| Crystal | Symmetry | Functional | Theoretical Eg [eV] | experimental value |
|---|---|---|---|---|
| Ca9Pd | P6_3/mcm, hexagonal | r²SCAN | 0.0 | - |
| Li3Cu3As2S8 | P-4, tetragonal | HSE | 1.6 | - |
| ZnGe2Se | R3m, rhombohedral | DD-r2SCANH with spin-orbit coupling | 1.0 | - |
| InGa2S3 | Pnnm, orthorhombic | HSE | 2.4 | - |
| Ga(SeO4)F | C2/c, monoclinic | QSGW | 8.0 | - |
| PbCrO4 (lead(II) chromate) | I4_1/a, tetragonal | r²SCAN | 1.9 | PbCrO4 (monazite, monoclinic P21/n, P21/c): band gap = 2.3 eV (optical absorption) |
| Ga2V3O8 | C2/c | r2SCAN+U | 0.5 | - |
| GaGeAsSe | P6_3mc, hexagonal | HSE | 1.1 | - |
| K3AgAl4O8 | P21/c | HSE | 4.1 | - |
| ThOsSb3 | Pbcm, orthorhombic | revTPSS | 0.0 | - |
| Si17C18 | Cm | DD-RSH-CAM | 2.9 | - |
| Rb2CaSn | P6_3/mmc, hexagonal | HSE06+D3 | 0.0 | - |
| BeAl2Se4 | Pnma, orthorhombic | HSE | 2.6 | - |
| Cu2SiSe2S | Cmc21 | HSE | 1.9 | - |
| MgSnAsP | I2_12_12_1, orthorhombic | HSEsol | 1.7 | - |
| NaNiGa2 | Cmcm | r2SCAN+rVV10 | 0.0 | - |
| calcium metaborate-I | - | GW (G0W0@r2SCAN) | 8.5 | - |
| CsIn3Sb2Te2 | I-4m2, tetragonal | G0W0 with spin-orbit coupling | 0.8 | - |
| Ti2Ta | P6/mmm | r²SCAN | 0.0 | - |
| HgCd3As2I3 | Pa-3, cubic | HSE | 1.9 | - |
| YInSiO4 | Pnma, orthorhombic | HSE | 2.2 | - |
| Hf4Ni4Ga2SbAs | I-4 | r²SCAN | 0.6 | - |
| CdBe4Te5 | P-4m2 | HSE | 2.4 | - |
| GaAl3As4 | P63mc | HSE | 1.8 | Ga0.25Al0.75As (alloy, F-43m): band gap = 2.0 eV (300 K, indirect, Schottky barrier photoresponse) |